Simulation summary

Cu3FeP4O16 (space group Pm) was studied in r2SCAN+U, where its mean atomic volume equals 12.4 A^3/atom.
CuAsO4 (space group I41md) was studied in r2SCAN, where its mean atomic volume equals 9.4 A^3/atom.
Within r2SCAN+rVV10, AgRa2Cl6 (space group P21/c) is found to have a mean atomic volume of 29.7 A^3/atom.
MnSrRbBr5 (space group C2/c) was studied in r2SCAN+U+rVV10, where its mean atomic volume equals 37.3 A^3/atom.
Rb3FrH4 (space group I4/mmm) was studied in r2SCAN+rVV10, where its mean atomic volume equals 28.2 A^3/atom.
Sb3TeI7 (space group P3m1) was studied in r2SCAN+rVV10, where its mean atomic volume equals 39.6 A^3/atom.
PtThH (space group P21/m) was studied in r2SCAN, where its mean atomic volume equals 17.4 A^3/atom.
Within r2SCAN+rVV10, UK2I8 (space group C2/m) is found to have a mean atomic volume of 48.4 A^3/atom.
Sn2PaSe4 (space group Pbam) was studied in r2SCAN+rVV10, where its mean atomic volume equals 30.8 A^3/atom.
MnRa3O5 (space group I4/mcm) was studied in r2SCAN+U, where its mean atomic volume equals 18.8 A^3/atom.
Within r2SCAN, In3AgPd2Y3 (space group P-62m) is found to have a mean atomic volume of 22.2 A^3/atom.
antimony trisulfate (space group R-3) was studied in r2SCAN, where its mean atomic volume equals 15.8 A^3/atom. Measurements on Sb2(SO4)3 (P21/c) find a volume of 12.96 Å³/atom (diffraction).
rubidium hexafluorohafnate(IV) (space group P42/mnm) was studied in r2SCAN, where its mean atomic volume equals 21.7 A^3/atom. As measured, Rb2HfF6 (P-3m1) has a volume of 17.43 Å³/atom (diffraction).
Within r2SCAN, TaNpO4 (space group P2/c) is found to have a mean atomic volume of 13.3 A^3/atom.
Within r2SCAN, Rb5SbO5 (space group C2/c) is found to have a mean atomic volume of 21.1 A^3/atom.
Tl2PdBr3Cl (space group Amm2) was studied in r2SCAN+rVV10, where its mean atomic volume equals 32.3 A^3/atom.
Within r2SCAN, Mn11ScB (space group P1) is found to have a mean atomic volume of 14.0 A^3/atom.
YZnGa (space group P63/mmc) was studied in r2SCAN, where its mean atomic volume equals 20.1 A^3/atom.
Within r2SCAN+rVV10, ScPbCsI6 (space group P312) is found to have a mean atomic volume of 49.0 A^3/atom.
TlNa3Cs2O4 (space group P21/c) was studied in r2SCAN, where its mean atomic volume equals 19.1 A^3/atom.
PdRh4Ca2As3 (space group P-4m2) was studied in r2SCAN, where its mean atomic volume equals 17.8 A^3/atom.
BaAgCmSe3 (space group Cmcm) was studied in r2SCAN+rVV10, where its mean atomic volume equals 27.3 A^3/atom.
Zn2Rh4TiSi (space group P4/mmm) was studied in r2SCAN, where its mean atomic volume equals 13.3 A^3/atom.
C15H15F3N4O2 (space group P-1) was studied in r2SCAN+rVV10, where its mean atomic volume equals 9.3 A^3/atom.